1. Na2ZnBr4 (space group No. 62): r²SCANh mean atomic volume 29.7 A^3/atom [lab value: volume 29.81 Å³/atom (diffraction)]
2. Ta2VSe2S4 (space group No. 8): r²SCAN+rVV10 barrier height for layer gliding 1.81 meV Å⁻², interlayer sliding barrier (at the harder gap if there are two) 1.81 meV Å⁻²
3. Ca4ZrN4 (space group No. 2), Y dopant on a Ca site (Y_Ca): a hydrogen-like model (on r²SCAN's band mass) (remark: a hydrogen-like estimate) donor level below the CBM (HSE06) 0.03 eV, HSE06 ionization energy of the deepest defect level, measured from the nearer band edge 0.03 eV
4. Co2Si (space group Pnma): r2SCAN elongation of the equilibrium morphology 1.04, Wulff shape flatness 1.01, dominant facet family's share of the equilibrium crystal shape (ECS) area 26 %, weighted surface energy of the Wulff shape 2.199 J m⁻², ΔEf (5 nm particle) -0.135 eV atom⁻¹, Wadell sphericity of the Wulff polyhedron 0.95
5. CaAg16Cd7Si8S32 (space group No. 8): r²SCANh net magnetization 0.00 Bohr magnetons per atom
6. ZrTi4N6 (space group Cmcm), (001) surface: PBEsol workfunction 4.18 eV
7. Zr2Co17 (space group No. 194): r2SCAN net magnetization 1.44 Bohr magnetons per atom
8. YHf3O (space group Pm-3m), (221) surface: r2SCAN specific surface energy 1.42 J m⁻²